Simulation summary

GaTe, sheet, +3% uniaxial strain in its plane, at right angles to a shortest lattice vector
functional: DFT (PBEsol)
remark: without LO-TO splitting
highest zone-center phonon: 285 cm⁻¹

CdI2, two-dimensional (2D) nanosheet
functional: SevenNet-0 (machine-learned potential)
remark: without LO-TO splitting
highest zone-center phonon: 117 cm⁻¹

β-tin Si (space group I41/amd)
functional: PET-MAD-S 1.6 (machine-learned potential)
remark: without LO-TO splitting
highest zone-center phonon: 314 cm⁻¹
observed: Si (diamond cubic, Fd-3m): highest zone-centre phonon 520 cm⁻¹ (single crystal, micro-Raman)

Ge3Si5 (space group Amm2, #38)
functional: r2SCAN meta-GGA
remark: without LO-TO splitting
highest zone-center phonon: 486 cm⁻¹